{"formula": "hafnium iron silicide (HfFeSi2)", "sg": "Immm, no. 71", "xc": "r2SCAN", "bulk modulus [GPa]": 151}
{"formula": "InS", "sg": "I4/mmm", "xc": "r2SCAN", "density [g/cm³]": 5.46, "energy above competing phases [meV/atom]": 44, "cohesive energy [eV/atom]": 3.34, "measured": "InS (Pnnm): density = 5.18 g/cm³"}
{"formula": "Tc3Pd", "sg": "P63/mmc", "case": "(10-10) surface", "xc": "r2SCAN", "surface energy [J/m²]": 2.40}
{"formula": "C1 Ga3 N3 Si1", "sg": "P3m1, no. 156", "xc": "HSE06", "calculated least direct gap [eV]": 3.46, "calculated band gap with spin-orbit coupling [eV]": 3.45}
{"formula": "pseudowollastonite-type strontium germanate", "sg": "C2/c, no. 15", "xc": "HSE06", "calculated band gap [eV]": 5.24, "measured": "band gap = 5.2 eV (optical transmission)"}
{"formula": "Ti2GaSb3", "sg": "P-4m2", "case": "(001) surface, slab: large", "xc": "RPBE", "adsorption energy of H by RPBE [eV]": 0.14, "adsorption energy of OH by RPBE [eV]": 0.29, "adsorption energy of H less that of OH by RPBE [eV]": -0.15}
{"formula": "potassium sodium aluminum sulfide (KNa3Al4S6)", "sg": "C2/m, no. 12", "xc": "r²SCAN+rVV10", "magnetic moment [μB per atom]": 0.00}
{"formula": "K3Sb2Cl9", "sg": "Pnma", "xc": "HSE06", "calculated least direct gap [eV]": 3.59}
{"formula": "yttrium iron silicide (YFeSi)", "sg": "P4/nmm, no. 129", "xc": "r2SCAN", "largest atomic moment [μB]": 2.76, "magnetisation [T]": 0.63, "size of the spin polarisation at Fermi level [%]": 20, "lead of parallel spins over the best other order [meV per magnetic atom]": 7}
{"formula": "ilmenite silver antimonate", "xc": "r2SCAN", "formation energy [eV per atom]": -1.13}
{"formula": "cesium gold silicide (CsAu3Si2)", "sg": "Pmmn, no. 59", "xc": "r2SCAN", "density [g/cm³]": 9.11, "energy above competing phases [meV/atom]": 19, "cohesive energy [eV/atom]": 3.63, "states at Fermi level [per eV per atom]": 0.10}
{"formula": "titanium iron boride (TiFeB3)", "sg": "Cmcm, no. 63", "case": "(131)-oriented surface", "xc": "PET-MAD, on structures that it relaxed and DFT didn't", "remark": "on (131), O next to Ti, H to B and Ti", "barrier to splitting adsorbed H2O by a learned potential, which relaxed the structures [eV]": 0.49, "transition-state energy for splitting H2O by a learned potential, which relaxed the structures [eV]": -0.536, "energy of H2O's fragments side by side by a learned potential, which relaxed the structures [eV]": -1.27}
{"formula": "intermetallic Nb5GaSn2", "sg": "I4/mcm, no. 140", "xc": "r²SCAN+rVV10", "magnetic moment [μB per atom]": 0.00}
{"formula": "HgCd4S5", "sg": "R3m", "case": "neutral S vacancy", "xc": "HSE06", "change of the net moment by a vacancy [μB]": 0.00}
{"formula": "ThCo3Si2", "sg": "P6/mmm", "xc": "r2SCAN", "volume [Å³ per atom]": 14.1}
{"formula": "stannite-type Cu2ZnSiTe4", "xc": "HSE06", "calculated least direct gap [eV]": 1.15, "measured": "band gap = 1.47 eV (tetragonal)"}
{"formula": "plutonium scandium boride (PuScB4)", "sg": "P6/mmm, no. 191", "xc": "r2SCAN", "largest atomic moment [μB]": 4.21, "magnetisation [T]": 0.00, "size of the spin polarisation at Fermi level [%]": 0.00, "lead of parallel spins over the best other order [meV per magnetic atom]": -204}
{"formula": "O1 S2 Y2", "sg": "P21/c, no. 14", "xc": "r2SCAN", "magnetic moment [μB per atom]": 0.00}
{"formula": "intermetallic Fe5Ni7 (100)", "sg": "P4/mmm, no. 123", "xc": "r2SCAN", "surface energy [J/m²]": 2.59}
{"formula": "CdInGeAs3", "sg": "Cm", "xc": "r²SCAN+rVV10", "shear modulus [GPa]": 28, "Young's modulus [GPa]": 73}
{"formula": "RbC4O3N2H4I", "sg": "P21/c, no. 14", "xc": "r2SCAN", "formation energy [eV per atom]": -0.73}
{"formula": "Ge1 Si1 Te3", "sg": "P-31m, no. 162", "xc": "r²SCAN+rVV10", "formation energy [eV per atom]": -0.07}
{"formula": "silver zinc indium sulfide (AgZn3InS5)", "sg": "P1, no. 1", "xc": "HSE06", "calculated band gap [eV]": 2.40}
{"formula": "Ba8Bi5S", "sg": "I-4", "xc": "r²SCAN+rVV10", "shear modulus [GPa]": 14, "Young's modulus [GPa]": 36}
{"formula": "SrLaCuS3", "sg": "Pnma", "xc": "r2SCAN", "calculated band gap [eV]": 1.78, "measured": "SrLaCuS3 (alloy, Pnma): band gap = 1.86 eV (diffuse reflectance)"}
{"formula": "Ba2Ga3Ge", "sg": "Fmmm", "case": "(010) surface", "xc": "r²SCAN+rVV10", "work function [eV]": 1.95}
{"formula": "LuAg8Zn16Ga7S32", "sg": "I-42m", "xc": "r²SCANh", "magnetic moment [μB per atom]": 0.00}
{"formula": "O8 Rb2 W1", "sg": "P21/c, no. 14", "xc": "r²SCAN+rVV10", "formation energy [eV per atom]": -1.28}
{"formula": "intermetallic Ba3PdZn2 (100)", "sg": "Pnma, no. 62", "xc": "r2SCAN", "work function [eV]": 2.46}
{"formula": "iron germanide (Fe2Ge)", "sg": "P-62m, no. 189", "xc": "r2SCAN", "density [g/cm³]": 8.17, "energy above competing phases [meV/atom]": 107, "cohesive energy [eV/atom]": 4.36, "states at Fermi level [per eV per atom]": 0.40}
{"formula": "FeAlSi2", "sg": "Cmcm", "case": "dilute Li solute", "xc": "r2SCAN", "heat of solution of Li [eV]": -0.05, "heat of solution of Li at saturation [eV]": 0.67, "change of volume by one atom of Li [Å³]": -0.3}
{"formula": "intermetallic YGa", "sg": "Cmcm, no. 63", "xc": "r2SCAN", "formation energy [eV per atom]": -0.76, "measured": "formation enthalpy = -140 kJ/mol (powder, high-temperature direct synthesis calorimetry)"}